formula & symmetry & system & theory & remark & result & experiment \\
\hline
Al₃In₂As₃P₂ & Imm2, no. 44 & at 8 GPa & PBEsol & doubtful & average high-frequency dielectric constant 9.768; n_avg (long-wavelength limit, mean over directions) 3.125 & - \\
Al₂ZnCu₄Ti & P4/mmm, no. 123 & - & HSE06 & - & density of states within about 0.2 eV of the Fermi energy 0.318 states/eV per atom & - \\
BiSrLi & P4/nmm, no. 129 & - & LDA & - & calculated smallest valence-to-conduction band gap at the same k-point 0.676 eV & - \\
ZnMoNb₂ & P4/mmm, no. 123 & uniaxially strained by -2.25% along [110] & PET-OMat-S (machine-learned potential) & - & lowest zone-centre optic mode frequency (negative when imaginary) 118.0 cm-1 & - \\
AgNa₃F₃Br & Pm3̄m, no. 221 & - & HSE06 & - & lowest zone-centre optic mode frequency (negative when imaginary) -103.2 cm-1 & - \\
CuRuMgSi & F4̄3m, no. 216 & - & r2SCAN & - & density ρ 6.901 g/cm3; mean NN distance 2.569 Å; length of lattice vector a 5.933 Å; mean distance d_avg of the 8 nearest atoms from the Cu site 2.569 Å & - \\
Mg4Rh3Ir & R-3m & - & r2SCAN & - & density ρ 8.411 g/cm3; mean NN distance 2.674 Å; length of lattice vector a 4.371 Å; cell length c 21.41 Å; mean distance d_avg of the 8 nearest atoms from the Ir site 2.679 Å & - \\
CoCu2In2 & P3m1 & at 16 GPa & MVS & - & magnetic moment per atom 0.2 μB per atom & - \\
LaGeAl3 & I4mm & - & PBEsol & - & electron-phonon resistivity at 300 K 22 uOhm cm & - \\
wurtzite-stannite CdCu₂SiSe₄ & - & applied [100]–[001] shear of +2.25% & HSE06 & - & calculated band gap 1.6 eV & - \\
full-Heusler GaCo₂Fe & - & uniaxially strained by -0.75% along [111] & SCAN+rVV10 & - & V/N 11 A^3/atom & unstrained GaCo2Fe (Fm-3m): volume = 11.80 Å³/atom (diffraction) \\
Pd₃TaTi₄ & P4/mmm, no. 123 & - & PET-MAD-S 1.6 (machine-learned potential) & without LO-TO splitting & highest-frequency Γ mode without LO–TO splitting 247 cm-1 & - \\
Na4SrP2 & R-3m & - & PET-MAD-S 1.6 (machine-learned potential) & - & lowest zone-centre optic mode frequency (negative when imaginary) 83.89 cm-1 & - \\
wurtzite aluminum nitride & - & uniaxially strained by -1% along [0001] & PBEsol+D3(BJ) & - & strain energy per atom 1.080 meV per atom; uniaxial stress σ (positive in tension) -2.943 GPa & - \\
CuMo₃ & P2/m, no. 10 & - & r2SCAN+SOC & - & V/N 15 A^3/atom & - \\
ZnCdMg₂S₄ & P4̄2m, no. 111 & - & PBEsol+U & - & static k value 8 & - \\
CdMgRb₂As₂ & P4̄m2, no. 115 & - & LDA & - & bulk modulus 28 GPa & - \\
Y3TaN4 & Cmmm & - & PET-OMAD-S (machine-learned potential) & - & lowest zone-centre optic mode frequency (negative when imaginary) 112.0 cm-1 & - \\
HfLaNO₂ & I2₁2₁2₁, no. 24 & - & r2SCAN & - & average high-frequency dielectric constant 5.814; n_avg (long-wavelength limit, mean over directions) 2.411 & - \\
GaIrSr₂N & P4/mmm, no. 123 & - & HSE06 & - & calculated band gap 0.0 eV & - \\
SnHf₂S₅Te & P1, no. 1 & - & HSE06+D3(BJ) & - & calculated smallest valence-to-conduction band gap at the same k-point 1.534 eV & - \\
CdAgKS₂ & P2/c, no. 13 & - & SevenNet-l3i5 (machine-learned potential) & - & modulus of rigidity (Hill average) 5.16 GPa; Hill Young's modulus EH 13.94 GPa; Poisson's ratio νH in the Hill approximation 0.351; longitudinal acoustic velocity (polycrystalline average) 2.416 km/s; transverse sound velocity vt of the polycrystalline aggregate 1.158 km/s; Debye temperature derived from elastic moduli 127.8 K & - \\
Ga₄HgP₄Se & R3m, no. 160 & - & PBEsol & - & stiffness matrix element C13 41.97 GPa; stiffness matrix element C33 166.4 GPa; stiffness matrix element C44 32.48 GPa; Poisson's ratio νH in the Hill approximation 0.277; longitudinal acoustic velocity (polycrystalline average) 4.983 km/s; transverse sound velocity vt of the polycrystalline aggregate 2.767 km/s & - \\
In3GaNAs3 & P3m1 & - & optB88-vdW & - & V/N 25 A^3/atom & - \\
Sn₄GaZnCo₆ & P6/mmm, no. 191 & at the lattice parameters of Co₆ZnGaGe₄ & HSE12s & - & calculated band gap 0.0 eV & - \\
strontium metatantalate & P3̄1m, no. 162 & - & PBEsol & - & stiffness matrix element C33 97.14 GPa; stiffness matrix element C44 38.35 GPa; Poisson's ratio νH in the Hill approximation 0.306; longitudinal acoustic velocity (polycrystalline average) 4.817 km/s; transverse sound velocity vt of the polycrystalline aggregate 2.545 km/s; Debye temperature derived from elastic moduli 348.7 K & - \\
Ca2Pd3Ga & R-3m & - & MS-B86bl & - & enthalpy of formation -0.8 eV per atom & - \\
FeNb₁₁ & Immm, no. 71 & - & SevenNet-0 (machine-learned potential) & - & bulk modulus 179 GPa & - \\
BaHfSb2 & R-3m & - & AM05 & - & density of states within about 0.2 eV of the Fermi energy 0.236 states/eV per atom; average vF 5.703 10⁵ m/s & - \\
Mo3WN4 & P-6m2 & +1.6% uniaxial strain along [11-20], other dimensions held & PBEsol & without LO-TO splitting & highest-frequency Γ mode without LO–TO splitting 581 cm-1 & - \\
magnesium boron nitride & P4/mmm, no. 123 & uniaxially strained by +1% along [001] & r2SCAN & without LO-TO splitting & highest-frequency Γ mode without LO–TO splitting 1768 cm-1 & - \\
CdBaTe₂ & I4̄m2, no. 119 & - & SevenNet-l3i5 (machine-learned potential) & - & lowest zone-centre optic mode frequency (negative when imaginary) 39.14 cm-1 & - \\